Simulation summary

Gd3Ni4Si4 (Immm) by PBE+U → largest spin moment on one atom 6.930 μB
Nb2CoC2 (P4/mbm) by GGA-PBE → largest spin moment on one atom 0.220 μB
CuCrO2 (C2/m) by GGA-PBEsol → largest spin moment on one atom 2.661 μB; vs experimental value: CuCrO2 (R-3m): ordered moment 2.8 μB (for Cr, give or take 0.2, the largest moment of an elliptical helix, at 5 K, by neutron diffraction, on a single crystal)
Cr4S3Se3 (R3), -0.8% uniaxial strain along [0001] by GGA-PBEsol → largest spin moment on one atom 2.585 μB, energy relative to the unstrained cell 0.294 meV/atom, uniaxial stress, positive in tension -0.609 GPa
LiMoP2O8 (P21/c), -3% uniaxial strain along [100] by DFT-LDA → largest spin moment on one atom 0.768 μB
CrOI, 2D slab by HSE (remark: not the ground state) → largest spin moment on one atom 2.945 μB
MoVS3Te (P3m1), +1.2% biaxial strain in the (0001) plane by PBE+D3(BJ) → largest spin moment on one atom 0.604 μB, energy relative to the unstrained cell 3.406 meV/atom, mean in-plane stress, positive in tension 2.589 GPa
Ag2MnAlF7 (Ima2) by PBE+U → largest spin moment on one atom 4.680 μB
Cs2Na3CoO4 (Ibam) by PBE+U → largest spin moment on one atom 2.930 μB
PtNi4 (C2/m), spins alternating (010) planes by GGA-PBE → largest spin moment on one atom 0.003 μB
Rb3Co2O4 (Cmcm) by PBE+U → largest spin moment on one atom 1.720 μB
Lu3Cr6NiC2 (Cmcm) by GGA-PBE → largest spin moment on one atom 1.980 μB
FeCoC2 (Pmc21), on the lattice of FeCoB2 by GGA-PBE (remark: doubtful) → largest spin moment on one atom 0.315 μB
tetragonal PbVO3 by SCAN → largest spin moment on one atom 0.973 μB
Y2Ni3Ge4 (Cmce) by GGA-PBE → largest spin moment on one atom 0.000 μB
Mn2OF5 (Pc) by PBE+U → largest spin moment on one atom 3.720 μB
Na2FeO3 (Cmc21), -0.5% biaxial strain in the (001) plane by PBE0 → largest spin moment on one atom 3.279 μB
MnS2 (R-3m) by r2SCAN+rVV10 → largest spin moment on one atom 3.158 μB; vs experimental value: MnS2 (Pa-3): ordered moment 5 μB (for Mn, 4.2 K)
Li4NbFe3O8 (C2/m) by PBE+U → largest spin moment on one atom 4.260 μB
LuNiP (P63/mmc) by GGA-PBE → largest spin moment on one atom 0.000 μB
NaV5Nb4O18 (Cm) by r²SCAN → largest spin moment on one atom 1.820 μB
EuPd2Sn2 (P4/nmm), -0.75% biaxial strain in the (100) plane by GGA-PBEsol → largest spin moment on one atom 6.517 μB, energy relative to the unstrained cell 1.099 meV/atom, mean in-plane stress, positive in tension -1.050 GPa
Ag3NiO3 (P42/mnm) by r²SCAN → largest spin moment on one atom 0.000 μB
HgMnSbO4 (P4322) by PBE+U → largest spin moment on one atom 4.580 μB
MnCdTe2 (R3m), spins ferromagnetic by PBEsol0 → largest spin moment on one atom 4.483 μB
Sr5Cr5O14 (P-3m1) by r²SCAN → largest spin moment on one atom 2.720 μB
KCr3O8 (C2/m), spins alternating (010) planes by LDA+U → largest spin moment on one atom 2.014 μB
WCrO6 (P4/mmm), -3% biaxial strain in the (001) plane, other dimensions held by PBEsol+U (remark: doubtful) → largest spin moment on one atom 0.366 μB
CrPSe4, 2D slab, +1.5% biaxial strain in its plane by GGA-PBEsol → largest spin moment on one atom 2.816 μB, energy relative to the unstrained cell 3.171 meV/atom, mean in-plane stress, positive in tension 0.954 N/m
Sc2VRhSi3 (Pnma) by GGA-PBE → largest spin moment on one atom 0.000 μB
Sr6Cr5PtO18 (P3m1) by r²SCAN → largest spin moment on one atom 2.650 μB
Ni3SO6 (R3), spins ferromagnetic by PBEsol+U → largest spin moment on one atom 1.792 μB